First-principles data

## TiMo3S2Se6 (No. 156), -4.5% biaxial (0001) strain at constant perpendicular cell length
vdW-DF3-opt1 results
calculated band gap Eg: 0.0 eV

## Pt5Cu (No. 189)
DFT-r2SCAN results
ρ0λ along c: 6.505 10⁻¹⁶ Ω m²

## TiCu3 (Pm-3m)
DFT-r2SCAN results
net magnetic moment μ: 0.4 μB/atom

## In4Ga3P7 (No. 160)
DFT-r2SCAN results
lowest zone-center optical phonon frequency (negative if imaginary): 34.65 1/cm
Tr(κL)/3 at room temperature: 29.27 W/m·K
κL (⊥ c, 300 K): 31.74 W/m·K
c-axis lattice thermal conductivity at room temperature: 24.34 W/m·K
directionally averaged lattice thermal conductivity at room temperature without isotope scattering: 29.78 W/m·K

## LiScTe2 (No. 164)
GAM results
calculated lowest direct band-gap energy E_dir: 1.198 eV

## Mg2Si (No. 225), +1% uniaxial strain parallel to [111]
vdW-DF-C09 results
average volume per atom: 22 Å^3/atom
experiment: unstrained Mg2Si (Fm-3m): volume 21.34 Å³/atom (diffraction)

## Rh3Pd (No. 139)
DFT-PBEsol results
basal-plane ρλ: 4.139 10⁻¹⁶ Ω m²
ρ0λ along c: 5.644 10⁻¹⁶ Ω m²

## Rb2KInBr4 (P2/m)
DFT-r2SCAN results
average volume per atom: 39 Å^3/atom

## MgHg2O3 (No. 25)
DFT-HSE06 results
calculated band gap Eg: 0.9 eV

## CaTi2Ir2 (I4/mmm), at 7.5 GPa
DFT-HSE06 results
calculated band gap Eg: 0.0 eV

## ordered MgSe0.4S0.2Te0.4 (No. 8)
PET-MAD-S 1.6 (machine-learned potential) results
E_form: -1.3 eV atom⁻¹

## ordered In0.4Ga0.6P0.6As0.4 (No. 160), +1.5% biaxial (11-20) strain at constant perpendicular cell length
DFT-PBEsol results
lowest zone-center optical phonon frequency (negative if imaginary): 38.28 1/cm

## Rh2Sn3Ge (Fmm2)
PBEsol+DMFT results
calculated band gap Eg: 0.0 eV

## ordered Sn0.2Ge0.4Si0.4 (No. 8)
DFT-HSE06 results
E_form: 0.1 eV atom⁻¹

## YScGe2O7 (C2), -0.8% biaxial strain in the (001) plane
MACE-MPA-0 (machine-learned potential) results
average volume per atom: 13 Å^3/atom

## phi-AgIn2, pressurized to 0.5 GPa
DFT-PBEsol results
DOS within ~0.2 eV of EF: 0.389 states/eV per atom